Computed values

Task: estimate the r²SCAN+rVV10 result for Ag1 Ca1 O2 (Cmme, orthorhombic).
Answer: volume 13.1 A^3/atom

Q: What does r²SCAN+rVV10 give for ordered ReSe1.5S0.5 (P-1, triclinic)?
A: The volume is 20.4 A^3/atom.

Q: What does DFT (r2SCAN) give for Cl3 Cs1 Sn1 (Pna21, orthorhombic)?
A: The volume is 35.1 A^3/atom.
In the lab, Cl3 Cs1 Sn1 (Pm-3m) shows a volume of 33.35 Å³/atom (diffraction).

Q: What does DFT (r2SCAN) give for Co4 Pa3 Sn4 Th1 (C2, monoclinic) (no spin)?
A: The volume is 22.0 A^3/atom.

Q: What does DFT (r2SCAN) give for Ba2TlSn (P4/mmm)?
A: The volume is 38.5 A^3/atom.

Q: What does r²SCAN+rVV10 give for Al1 Cs1 H4 (Pnma, orthorhombic)?
A: The volume is 18.9 A^3/atom.

Q: What does DFT-PBE give for Li1 Mg2 Zr1 (P4/mmm, tetragonal)?
A: The volume is 21.4 A^3/atom.

Q: What does DFT (r2SCAN) give for Ba1 In6 Pt2 Zn3 (P6/mmm, hexagonal)?
A: The volume is 22.4 A^3/atom.